First-principles data

r²SCAN+D3(BJ)-ATM run on Mg2SnGeN4 (Pc) finished: calculated bandgap = 2.3 eV
rSCAN run on SnGeO3 (R3m) finished: electronic density of states near the Fermi level (within about 0.4 eV) = 0.188 states/eV per atom
HSE run on NaLaTi2O6 (R3) finished: elastic-constant Debye temperature T_D = 505.7 K
MS-B86bl run on tetragonal AuMg5 (No. 123) finished: electronic density of states near the Fermi level (within about 0.2 eV) = 0.369 states/eV per atom
rMS-RPBEl run on B2 NiMn (Pm-3m), +4.5% uniaxial strain along [001] finished: volume per atom = 12 Å3/atom [experiment: unstrained NiMn (Pm-3m): volume = 13.23 Å³/atom (diffraction)]
PET-OMAD-S (machine-learned potential) run on hexagonal AlIrY (No. 189) finished: bulk elastic modulus = 123 GPa
r²SCAN run on triclinic ordered Sn0.25Ge0.75S2 (No. 1) finished: volume per atom = 26 Å3/atom
HISS run on orthorhombic CdBeSeTe (No. 25), (100) plane strained biaxially by +1% finished: calculated direct gap E_g,dir = 2.043 eV, strain energy = 1.875 meV/atom, average in-plane normal stress (+ tensile, − compressive) = 1.179 GPa